Computed values

1. Al4PAs3 (space group Amm2), +5.4% shear strain between [001] and [010]: DFT (PBEsol) (remark: without LO-TO splitting) maximum zone-center phonon frequency (no LO-TO splitting) 410 cm⁻¹
2. Zr2GeO6 (space group P-3m1, trigonal): rigid-ion Morse (force field) (remark: without LO-TO splitting) maximum zone-center phonon frequency (no LO-TO splitting) 756 cm⁻¹
3. GeSi2 (space group P3m1, trigonal): Tersoff (force field) (remark: without LO-TO splitting) maximum zone-center phonon frequency (no LO-TO splitting) 513 cm⁻¹
4. ordered GaP0.25As0.5Sb0.25 (space group P3m1, trigonal): GFN1-xTB (tight binding) (remark: without LO-TO splitting) maximum zone-center phonon frequency (no LO-TO splitting) 310 cm⁻¹
5. CdHgSTe (space group P3m1): SevenNet-l3i5 (machine-learned potential) (remark: without LO-TO splitting) maximum zone-center phonon frequency (no LO-TO splitting) 239 cm⁻¹
6. AgInTe2 (silver indium ditelluride) (space group P-4m2, tetragonal), under an applied pressure of 0.5 GPa: PET-MAD-S 1.6 (machine-learned potential) (remark: without LO-TO splitting) maximum zone-center phonon frequency (no LO-TO splitting) 174 cm⁻¹; vs experimental value: AgInTe2 (I-42d) at ambient pressure: highest zone-centre phonon = 168 cm⁻¹ (far-infrared reflectivity)
7. SiGe (space group P-3m1): DFT-LDA (remark: without LO-TO splitting) maximum zone-center phonon frequency (no LO-TO splitting) 492 cm⁻¹; vs experimental value: Si0.5Ge0.5 (diamond-type random alloy, Fd-3m): highest zone-centre phonon = 490 cm⁻¹ (film, 300 K, Raman scattering)
8. YLaSe3 (space group P3m1, trigonal): DFT (PBEsol) (remark: without LO-TO splitting) maximum zone-center phonon frequency (no LO-TO splitting) 195 cm⁻¹
9. AlPO4 (aluminium orthophosphate) (space group I-4, tetragonal), under biaxial strain of -2% in the (001) plane: DFT (PBEsol) (remark: without LO-TO splitting) maximum zone-center phonon frequency (no LO-TO splitting) 1084 cm⁻¹
10. CaF2-type cobalt disilicide, under an applied pressure of 12 GPa: PET-OMat-S (machine-learned potential) (remark: without LO-TO splitting) maximum zone-center phonon frequency (no LO-TO splitting) 367 cm⁻¹
11. L12 yttrium trialuminide (space group Pm-3m, cubic): DFT-LDA (remark: without LO-TO splitting) maximum zone-center phonon frequency (no LO-TO splitting) 302 cm⁻¹
12. rock-salt HfN (space group Fm-3m): r2SCAN meta-GGA (remark: without LO-TO splitting) maximum zone-center phonon frequency (no LO-TO splitting) 496 cm⁻¹
13. wurtzite gallium monoarsenide, uniaxial strain ∥ [11-20]: +3.6%: Tersoff (force field) (remark: without LO-TO splitting) maximum zone-center phonon frequency (no LO-TO splitting) 343 cm⁻¹; vs experimental value: GaAs (P63mc): highest zone-centre phonon = 267 cm⁻¹ (nanostructure, Raman scattering at room temperature)
14. CuAu-ordered GaP0.5As0.5, (001) biaxial strain, ε_∥ = -3%, ε_⊥ = 0: SevenNet-0 (machine-learned potential) (remark: without LO-TO splitting) maximum zone-center phonon frequency (no LO-TO splitting) 336 cm⁻¹
15. ordered Si0.5Sn0.5 (space group Fm-3m, cubic): DFT (PBE) (remark: without LO-TO splitting) maximum zone-center phonon frequency (no LO-TO splitting) 183 cm⁻¹
16. ordered Ge0.125Si0.875C (space group P3m1, trigonal): DFT (PBEsol) (remark: without LO-TO splitting) maximum zone-center phonon frequency (no LO-TO splitting) 931 cm⁻¹
17. dhcp palladium, under biaxial strain of +1% in the (0001) plane: GFN1-xTB (tight binding) (remark: without LO-TO splitting) maximum zone-center phonon frequency (no LO-TO splitting) 192 cm⁻¹
18. IrO2 (iridium(IV) oxide) (space group P42/mnm, tetragonal), uniaxial strain ∥ [110]: -2%: DFT (PBEsol) (remark: without LO-TO splitting) maximum zone-center phonon frequency (no LO-TO splitting) 798 cm⁻¹; vs experimental value: unstrained IrO2 (rutile, P42/mnm): highest zone-centre phonon = 752 cm⁻¹ (A1g, highest of Raman-active modes only, Raman scattering)
19. InAlPAs (space group R3m), on the lattice of InGaPAs: GFN1-xTB (tight binding) (remark: without LO-TO splitting) maximum zone-center phonon frequency (no LO-TO splitting) 355 cm⁻¹
20. HfW (space group Pm-3m): r2SCAN meta-GGA (remark: without LO-TO splitting) maximum zone-center phonon frequency (no LO-TO splitting) 161 cm⁻¹
21. Cu3Sn (space group P63/mmc), +1.5% uniaxial strain along [1-100]: MACE-MPA-0 (machine-learned potential) (remark: without LO-TO splitting) maximum zone-center phonon frequency (no LO-TO splitting) 195 cm⁻¹
22. HfTe2 (space group P-3m1): r2SCAN+rVV10 (remark: without LO-TO splitting) maximum zone-center phonon frequency (no LO-TO splitting) 181 cm⁻¹
23. rutile germanium(IV) oxide, +1.6% strain along the [100] axis, no transverse cell relaxation: DFT (PBEsol) (remark: without LO-TO splitting) maximum zone-center phonon frequency (no LO-TO splitting) 797 cm⁻¹; vs experimental value: unstrained GeO2 (rutile-type, P42/mnm): highest zone-centre phonon = 873 cm⁻¹ (300 K, micro-Raman spectroscopy)
24. Pt3Au (space group Pm-3m), on the lattice of Ni3Au: MACE-MPA-0 (machine-learned potential) (remark: without LO-TO splitting) maximum zone-center phonon frequency (no LO-TO splitting) 294 cm⁻¹